When GaSe (P63mc) is measured, the band gap is 2.3 eV (film, 3 layers, 77 K, scanning tunnelling spectroscopy). GW (G0W0@PBEsol) gives delta-GaSe (P63mc) (+2% uniaxial strain along [11-20], other dimensions held) a calculated band gap of 1.65 eV.

Measurements on CaF2 (Fm-3m) find a volume of 13.59 Å³/atom (298 K, diffraction). r2SCAN gives CaF2 (Fm-3m) a volume of 13.5 Å³ per atom.